Calculated properties

At the PBEsol level, BaLaZr2O5 (space group P4/mmm) shows a heat of formation of -3.08 eV per atom.
At the HSE06 level, K2RbYI6 (space group R3) shows a theoretical energy band gap of 4.73 eV.
At the HSE06 level, TaNi3 (space group Pmmn) shows a V/N of 11.9 Å3/atom. When it is measured, the volume is 12.22 Å³/atom (diffraction).
At the HSE06 level, WC-type VN (space group P-6m2) shows a density of states N(E) averaged over approximately E_F ± 0.4 eV of 0.069 states/eV per atom.
At the M06 level, InSiS3 (space group C2/m) shows a theoretical energy band gap of 2.37 eV.
At the MACE-MPA-0 (machine-learned potential) level, Ga2Y2BN5 (space group Imm2) shows a lowest zone-centre optic mode frequency (negative when imaginary) of -578.3 cm⁻¹.
At the HSE06 level, MoRu3Co2 (space group P-6m2) (remark: doubtful; without LO-TO splitting) shows a highest phonon wavenumber at q = 0 (without LO–TO splitting) of 288 cm⁻¹.
According to SOGGA11, Al4PAsSb2 (space group R3m) has a V/N of 25.3 Å3/atom.
At the r²SCAN level, Pd3In2 (space group P-3m1) shows a crystallographic density D_x of 9.667 g cm⁻³, a ⟨d_NN⟩ of 2.708 Å, a lattice parameter a of 4.463 Å, a unit cell dimension c of 5.467 Å and an avg. 1NN shell distance (Pd site) of 2.841 Å.
At the r²SCAN level, LaScCS (space group R3m) shows an effective mass of electrons of 0.44 m₀.
At the r²SCAN level, CaMgZnAl (space group F-43m) (P = 6 GPa) (remark: without LO-TO splitting) shows a highest phonon wavenumber at q = 0 (without LO–TO splitting) of 298 cm⁻¹.
According to r²SCAN, SrTiF6 (space group R-3m) (-1.5% (0001) biaxial strain) (remark: without LO-TO splitting) has a highest phonon wavenumber at q = 0 (without LO–TO splitting) of 643 cm⁻¹.